formula & symmetry & case & measured & method & remark & magnetic moment [μB/atom] \\
\hline
AgCuV2O4 & P-6m2 & - & - & DFT (r2SCAN) & - & 0.4 \\
intermetallic CoCu2 & P-3m1 & - & - & DFT (LDA) & - & 0.5 \\
MnNi3Ga2 & P-3m1 & +0.75% biaxial strain in the (0001) plane & - & DFT (r2SCAN) & - & 0.8 \\
intermetallic Co4Ti3Al & Im-3m & - & - & DFT-PBEsol & - & 0.3 \\
intermetallic Mn2CoSn & F-43m & uniaxial [111] strain of -1.2% & unstrained Mn2CoSn (F-43m): saturation moment per atom 0.745 μB (polycrystal, 5 K, SQUID) & revTPSS & - & 2.1 \\
W5Fe & P4/mmm & - & - & HSE12s & - & 0.4 \\
intermetallic Nb2Co & I4/mmm & - & - & DFT (LDA) & - & 0.1 \\
intermetallic V3Co6ZnGa2 & Immm & - & - & DFT-PBEsol & - & 0.4 \\
D022 VPd3 & I4/mmm & +2% biaxial strain in the (001) plane, other dimensions held & - & optB88-vdW & - & 0.2 \\
ZrVCoSi2 & I-4m2 & - & - & DFT (r2SCAN) & - & 0.5 \\
L12 FePd3 & Pm-3m & - & saturation moment per atom 1.1 μB (magnetic induction) & r2SCAN+SOC & - & 1.1 \\
L12 FePt3 & Pm-3m & -0.8% biaxial strain in the (001) plane & unstrained FePt3 (disordered fcc, Fm-3m): saturation moment per atom 1 μB (disordered by cold working, low temperature) & WC & not the ground state & 1.1 \\